At the MACE-MPA-0 (machine-learned potential) level, SnSi6C2Ge5 [R3m, #160] shows an average volume per atom of 19.4 Å^3/atom.
At the r2SCAN level, Rb4AuBr3 [Cmmm, #65] shows an average volume per atom of 41.7 Å^3/atom.
At the rev-vdW-DF2 level, Ti2S2SeTe [P3m1, #156] shows an average volume per atom of 21.6 Å^3/atom.
At the HSE06 level, double perovskite Cs2NaYI6 shows an average volume per atom of 46.8 Å^3/atom.
According to r2SCAN, K2Li4LaAcAs4 [C2/m, #12] has an average volume per atom of 25.4 Å^3/atom.
At the r2SCAN level, rubidium hexabromotellurate(IV) (Rb2TeBr6) [I4/m, #87] shows an average volume per atom of 35.7 Å^3/atom.
At the r2SCAN+D3(BJ) level, AuPSeS [P1] shows an average volume per atom of 23.3 Å^3/atom.
At the PBEsol level, MgSnF6 [R-3] shows an average volume per atom of 14.0 Å^3/atom.
At the EAM (force field) level, Ti2Ni3Pd3 [C222, #21] shows an average volume per atom of 14.3 Å^3/atom.
At the r2SCAN level, Cr7Ge [Pm-3, #200] ((001) in-plane biaxial strain of +0.5%) shows an average volume per atom of 11.7 Å^3/atom.
At the MACE-MPA-0 (machine-learned potential) level, RhIrNi2Al4 [Pmm2, #25] shows an average volume per atom of 12.9 Å^3/atom.
According to CHGNet 0.3.0 (machine-learned potential), Tl3H2Br [Immm, #71] (pressurized to 1.5 GPa) has an average volume per atom of 22.7 Å^3/atom.
According to PET-OMAD-S (machine-learned potential), IrAl5 [Pmmm, #47] ((010) in-plane biaxial strain of +1.6%) has an average volume per atom of 15.2 Å^3/atom.
At the PBEsol level, Ga5Al3Sb4As4 [Amm2, #38] (-1.5% [100] uniaxial strain) shows an average volume per atom of 25.5 Å^3/atom.
According to r2SCAN+D3(BJ)-ATM+SOC, Sc3GeS2 [P-3m1, #164] has an average volume per atom of 18.7 Å^3/atom.
At the PBEsol level, KLiPdCl6 [P312, #149] ((11-20) in-plane biaxial strain of -1.6%) shows an average volume per atom of 25.7 Å^3/atom.
According to HSE06, Hf2NbInC [P4/mmm, #123] has an average volume per atom of 17.6 Å^3/atom.
At the PBEsol level, Cu2CdSiSeTe3 [Cm] shows an average volume per atom of 25.9 Å^3/atom.
At the PET-OMAD-S (machine-learned potential) level, MgBeSe2 [P-4m2] shows an average volume per atom of 21.2 Å^3/atom.
According to PBEsol, Pd10ZnIn [C2/m] has an average volume per atom of 14.8 Å^3/atom.
At the PET-OMAD-S (machine-learned potential) level, antiperovskite Sr3PbO ((110) in-plane biaxial strain of +1%) shows an average volume per atom of 27.2 Å^3/atom. In experiments on unstrained Sr3PbO (Pm-3m), the volume is 27.32 Å³/atom (diffraction).
According to r2SCAN, Cd5HgSe6 [P31m] has an average volume per atom of 29.0 Å^3/atom.
At the BEEF-vdW level, Rb2LiBi [Cmcm, #63] shows an average volume per atom of 43.9 Å^3/atom.
At the r2SCAN level, Sr2ScTaO6 [P4/mmm, #123] shows an average volume per atom of 13.4 Å^3/atom.